Computed values

Calculations on SiSe2 (I-42d) (biaxial ε_∥ = +1.2%, (001) plane) with GLLB-SC yield a computed band gap of 4.22 eV. Measurements on unstrained SiSe2 (phase not stated) find a band gap of 2.4 eV.

Calculations on BaSrAu2 (P4/mmm) with MS-B86bl yield a computed band gap of 0.00 eV.

With hybrid DFT (HSE06), we obtain for Heusler Co2MnGe (uniaxial ε_[111] = +1.6%, ε_⊥ = 0) a computed band gap of 0.00 eV. Experiment gives unstrained Co2MnGe (L21 Heusler, Fm-3m) a band gap of 0 eV (metallic, no gap).

With hybrid DFT (HSE06), we obtain for Sn2Pb4SeSTe4 (C2) a computed band gap of 0.54 eV.

With hybrid DFT (HSE06), we obtain for BiAuSr (Cmc21) a computed band gap of 0.00 eV.

With DFT-LDA, we obtain for InSiCN (P3m1) a computed band gap of 1.53 eV.

Calculations on ReMo2SSe5 (Cm) (biaxial ε_∥ = -0.8%, (001) plane) with HISS+SOC yield a computed band gap of 0.00 eV.

Calculations on HfAgPtZn (I-4m2) (on the lattice of HfRhPtZn) with WC yield a computed band gap of 0.00 eV.